DFT results

## C9H6N12S4Zn4 (space group #160)
r²SCAN+rVV10 results
gap slope with pressure: -2.5 meV/GPa
calculated gap slope with log volume: 0.07 eV
calculated least direct gap slope with log volume: 0.07 eV
hydrostatic bulk modulus: 27.2 GPa

## Fe2MgO4 (space group #63)
r²SCAN+U results
gap slope with pressure: -12.0 meV/GPa
calculated gap slope with log volume: 2.29 eV
calculated least direct gap slope with log volume: 2.29 eV
log moment slope with log volume: 0.09
hydrostatic bulk modulus: 191 GPa
expt.: Fe2MgO4 (spinel, Fd-3m): bulk modulus = 170.5 GPa (300 K, powder XRD equation of state)